{"compound": "InSb", "system": "+3% biaxial strain in the (001) plane", "method": "DFT-LDA", "minimum optical phonon frequency ω_min at the Γ point (imaginary modes negative) [cm⁻¹]": 170.2}
{"compound": "InGaO₃", "space_group": "Cm", "system": "+1.5% uniaxial strain along [010]", "method": "DFT (PBEsol)", "strain energy [meV per atom]": 1.340, "uniaxial stress σ (positive in tension) [GPa]": 2.526}
{"compound": "B2 CoAl", "space_group": "Pm-3m", "system": "on the lattice of CoFe", "method": "MACE-MPA-0 (machine-learned potential)", "longitudinal wave velocity of the polycrystalline aggregate [km s⁻¹]": 7.376, "transverse elastic wave velocity in the polycrystal [km s⁻¹]": 4.301, "Debye temperature (elastic) [K]": 626.4, "measured": "unstrained CoAl (Pm-3m): Debye temperature 630 K (calorimetric, adiabatic low-temperature calorimetry)"}
{"compound": "In₃Li₅O₄", "space_group": "C2/m", "method": "SevenNet-0 (machine-learned potential)", "remark": "without LO-TO splitting", "highest optical phonon frequency at Γ [cm⁻¹]": 659}
{"compound": "TaNbP₂", "space_group": "Imm2", "system": "-3% biaxial strain in the (010) plane", "method": "DFT (PBEsol)", "largest P–ligand distance in the first coordination shell [Å]": 2.505, "out-of-plane strain normal to (010) [%]": 2.756}
{"compound": "C15 RbBi₂", "system": "+2% biaxial strain in the (001) plane, other dimensions held", "method": "revPBE", "remark": "doubtful: the k-mesh, or the interpolation on it, may be too coarse", "DOS within ~0.2 eV of E_F [states/eV per atom]": 0.675}
{"compound": "Ta₂NbBiO₁₀", "space_group": "Pm", "method": "r2SCAN meta-GGA", "remark": "doubtful", "DOS within ~0.4 eV of E_F [states/eV per atom]": 0.112}
{"compound": "pyrochlore Gd₂Mo₂O₇", "system": "+1% uniaxial strain along [001], other dimensions held", "method": "PET-OMat-S (machine-learned potential)", "strain energy [meV per atom]": 1.166, "uniaxial stress σ (positive in tension) [GPa]": 2.790}
{"compound": "elpasolite Cs2NaBiF6", "space_group": "Fm-3m", "method": "DFT-LDA", "bulk modulus K [GPa]": 48}
{"compound": "C54 TiSi2", "space_group": "Fddd", "system": "+3.6% biaxial strain in the (001) plane, other dimensions held", "method": "DFT (PBEsol)", "average distance from each atom to its closest neighbor [Å]": 2.551, "distance from titanium to the closest atom in its first coordination shell [Å]": 2.561, "largest Ti–ligand distance in the first coordination shell [Å]": 2.844}
{"compound": "rutile VO2", "space_group": "P42/mnm", "system": "+2% uniaxial strain along [100]", "method": "DFT-LDA", "total magnetic moment per atom [μ_B/atom]": 0.28}
{"compound": "TiMo₃Al₂C₂", "space_group": "P3m1", "system": "+2% uniaxial strain along [0001]", "method": "MACE-MPA-0 (machine-learned potential)", "strain energy [meV per atom]": 4.251, "uniaxial stress σ (positive in tension) [GPa]": 5.157}
{"compound": "Ga₄N₃P", "space_group": "P4̄3m", "system": "on the lattice of Al4N3P", "method": "PBE0", "theoretical band gap [eV]": 1.49}
{"compound": "Pb₂ScTaS₆", "space_group": "Pmma", "method": "DFT (PBE)", "relative energy vs. C2/m ordering [meV per atom]": 12.55, "hole effective mass m_h* harmonically averaged over directions [m₀]": 0.891}
{"compound": "FePt3", "space_group": "P4/mmm", "method": "DFT-LDA", "DOS within ~0.4 eV of E_F [states/eV per atom]": 1.020, "max. atomic spin moment m_s [μB]": 3.136, "measured": "FePt3 (Pm-3m): ordered moment 3.3 μB (for Fe)"}
{"compound": "LaYAl2O6", "space_group": "I-42m", "system": "+0.5% uniaxial strain along [001]", "method": "DFT (PBEsol)", "lattice parameter along the a axis [Å]": 5.249, "unit cell dimension c [Å]": 7.576, "calculated density [g/cm3]": 6.010, "average distance from each atom to its closest neighbor [Å]": 1.997, "distance from oxygen to the closest atom in its first coordination shell [Å]": 1.894, "largest O–ligand distance in the first coordination shell [Å]": 1.896}